Calculated properties

| Crystal | Symmetry | System | Theory | Average volume per atom [A^3/atom] | experiment |
|---|---|---|---|---|---|
| Sr3Sb2P | P-62m | - | PBEsol | 33 | - |
| CaYLi2Sn2 | P-3m1 | - | r²SCAN+D3(BJ) | 24 | - |
| FeCl2F6 | R-3 | at 4.5 GPa | r²SCAN+D3(BJ) | 13 | - |
| CsRbRhCl4Br2 | I-4m2 | - | PET-OMat-S (machine-learned potential) | 32 | - |
| InGa3N2As2 | Cm | at 3 GPa | PET-MAD-S 1.6 (machine-learned potential) | 17 | - |
| TiSTe | I212121 | - | MACE-MPA-0 (machine-learned potential) | 32 | - |
| Ga6AlAs6Sb | R3m | -3% biaxial strain in the (11-20) plane | PBEsol | 23 | - |
| Ta3Pt5 | Cmmm | - | PET-OMat-S (machine-learned potential) | 16 | - |
| antiperovskite Cu4N | - | - | revTPSS | 11 | - |
| Mn2Co3Ga | Cmmm | - | PET-OMat-S (machine-learned potential) | 12 | - |
| RhBiSe | P213 | +1% biaxial strain in the (111) plane | r2SCAN | 22 | - |
| Ba3Mn2S6 | I4/mmm | spins alternating (100) planes | PBEsol | 24 | - |
| WSSe | P3m1 | - | rev-vdW-DF2 | 19 | - |
| Hf3SSe5 | P31m | - | r²SCAN+D3(BJ) | 25 | - |
| CaSiN2 | I-42d | - | r2SCAN | 12 | CaSiN2 (Pbca): volume = 12.11 Å³/atom (150 K, diffraction) |
| LaPdSi2 | Cmcm | - | r2SCAN | 20 | - |